Calculated properties

IrPt (P-3m1), (4+4) SL by DFT-PBEsol => atomic volume 14.6 Å^3/atom
In2AlNSb2 (I-4m2) by PET-MAD-S 1.6 (machine-learned potential) => atomic volume 25.5 Å^3/atom
NbTe4 (P4/mcc) by DFT-PBE => atomic volume 30.4 Å^3/atom; vs experiment: volume 27.67 Å³/atom (diffraction)
Bi2O2Te (I4/mmm) by DFT-PBE => atomic volume 20.8 Å^3/atom
BaSrZrSnO6 (Pmm2), (2+2) SL by MACE-MPA-0 (machine-learned potential) => atomic volume 14.7 Å^3/atom
Ti2MoWC2 (P3m1), 2 + 2 superlattice by DFT (LDA) => atomic volume 12.1 Å^3/atom
Y2In (P6_3/mmc) by SevenNet-0 (machine-learned potential) => atomic volume 28.7 Å^3/atom; vs experiment: volume 28.26 Å³/atom (diffraction)
Nb2TiMoN4 (P-3m1), 1 + 1 superlattice by DFT-PBEsol => atomic volume 10.2 Å^3/atom
Hg2Zn2TeSSe2 (R3m), (1+1) SL by SevenNet-l3i5 (machine-learned potential) => atomic volume 27.6 Å^3/atom
MoO3 (P4/nmm) by PET-MAD-S 1.6 (machine-learned potential) => atomic volume 14.2 Å^3/atom; vs experiment: MoO3 (Pnma): volume 12.69 Å³/atom (diffraction)
Pb2Sn2S2TeSe (Pc), 2 + 2 superlattice by optB88-vdW => atomic volume 30.2 Å^3/atom
ordered GaAs0.5P0.5 (P-4m2), (2+2) SL by GFN1-xTB (tight binding) => atomic volume 23.2 Å^3/atom
ZnSiO3 (C2/m) by rigid-ion Morse (force field) (remark: doubtful: it relaxed to a cell whose proportions differ from the given one's by over 8%) => atomic volume 10.8 Å^3/atom; vs experiment: ZnSiO3 (C2/c): volume 11.05 Å³/atom (diffraction)
InGaPAs (Pmm2), (3+3) SL by PET-OMAD-S (machine-learned potential) => atomic volume 24.0 Å^3/atom
HfZrSeSTe2 (Pm), (2+2) SL by DFT (LDA) => atomic volume 24.8 Å^3/atom
LiMg (P-3m1), (4+4) SL by DFT-PBE => atomic volume 21.5 Å^3/atom
In2AlPSb2 (I-4m2) by DFT-PBEsol => atomic volume 29.5 Å^3/atom
HfGeSi2O8 (Imm2), 1 + 1 superlattice by DFT-PBEsol => atomic volume 9.4 Å^3/atom
CsSnIClBr (Pmmm), (1+1) SL by MS2 => atomic volume 40.6 Å^3/atom
Al4PAs2Sb (Amm2) by DFT-PBE => atomic volume 24.4 Å^3/atom
Au (Fm-3m) by PET-OMAD-S (machine-learned potential) => atomic volume 16.9 Å^3/atom; vs experiment: volume 16.88 Å³/atom (293 K, diffraction)
Cd4S2TeSe (P-4m2), (3+3) SL by DFT-PBEsol => atomic volume 27.9 Å^3/atom
NiCuAl2 (P4/mmm) by DFT-PBE => atomic volume 12.7 Å^3/atom
In3GaTe2SeS (P3m1), (1+1) SL by rev-vdW-DF2 => atomic volume 30.9 Å^3/atom